Calculated properties

At the DFT-r2SCAN level, ordered CdS0.2Se0.6Te0.2 (R3m) shows a cell volume per atom of 29.3 A^3/atom.

According to r²SCAN+SOC, TaWAu8 (Cmmm) has a cell volume per atom of 17.1 A^3/atom.

According to PET-OMat-S (machine-learned potential), Zn2SiO4-II has a cell volume per atom of 11.8 A^3/atom. In the lab, Zn2SiO4 (R-3) shows a volume of 12.52 Å³/atom (diffraction).

According to DFT-PBEsol, MnP-type WP (Pnma) has a cell volume per atom of 14.3 A^3/atom. When it is measured, the volume is 14.39 Å³/atom (diffraction).